Simulation summary

Tl2LiNa2 (space group I4/mmm) by r²SCAN => V/N 26.3 Å³ per atom
ScCl3 (space group R-3) by r²SCAN => V/N 27.6 Å³ per atom [measured: volume 26.11 Å³/atom (293 K, diffraction)]
K2CdI2F2 (space group I4/mmm) by optB86b-vdW => V/N 26.6 Å³ per atom
SnBrF (space group Pnma) by r²SCAN+rVV10 => V/N 23.0 Å³ per atom
Ti2B2N (space group P63/mmc) by r²SCAN => V/N 8.9 Å³ per atom
TlPt5As (space group P4/mmm) by r²SCAN => V/N 16.8 Å³ per atom
RbNa2As (space group Fm-3m) by r²SCAN => V/N 26.3 Å³ per atom
BaMg2Au4 (space group I4/mmm) by r²SCAN => V/N 21.6 Å³ per atom
SnZn3Y2 (space group P3m1) by r²SCAN => V/N 21.4 Å³ per atom
PtSrP (space group P-6m2) by r²SCAN => V/N 22.0 Å³ per atom
AlNaTe2 (space group I4/mcm) by r²SCAN+rVV10 => V/N 28.7 Å³ per atom
ThCaSe2 (space group I41/amd) by r²SCAN => V/N 26.0 Å³ per atom